First-principles data

Task: estimate the SevenNet-0 (machine-learned potential) result for wurtzite GaAs in P63mc.
Answer: volume 23.8 Å³ per atom
Experimentally, GaAs (F-43m) has a volume of 22.59 Å³/atom (diffraction).

Q: What does PET-MAD-S 1.6 (machine-learned potential) give for AlTiY₂N₄ in P4̄2m?
A: The volume is 14.4 Å³ per atom.

Task: estimate the PBE+D3(BJ) result for MoReS4 in Cm.
Answer: volume 17.0 Å³ per atom

Q: What does PET-OMat-S (machine-learned potential) give for Ni₂Y₂Ge in Immm?
A: The volume is 18.4 Å³ per atom.

Q: What does r²SCAN give for Sc3GaN4 in C2/m?
A: The volume is 11.0 Å³ per atom.

Task: estimate the vdW-DF result for Al₃Ga₂In₃PN₇ in Cm.
Answer: volume 14.5 Å³ per atom

Task: estimate the PBE result for Rb₃KSeS₄ in R3m.
Answer: volume 34.4 Å³ per atom

Task: estimate the PBE result for Sn₆W₂Mo in C222.
Answer: volume 19.9 Å³ per atom

Q: What does PET-OMAD-S (machine-learned potential) give for In3Ga3P5As in P1?
A: The volume is 23.1 Å³ per atom.

Task: estimate the PBE result for MnP-type PdSi.
Answer: volume 15.1 Å³ per atom
In the lab, it shows a volume of 14.65 Å³/atom (diffraction).

Task: estimate the PET-OMAD-S (machine-learned potential) result for hcp Hf in P63/mmc.
Answer: volume 21.7 Å³ per atom
Measurements on Hf (P63/mmc) find a volume of 22.38 Å³/atom (diffraction).

Q: What does PBEsol give for TaVO₄ in Pmma?
A: The volume is 17.8 Å³ per atom.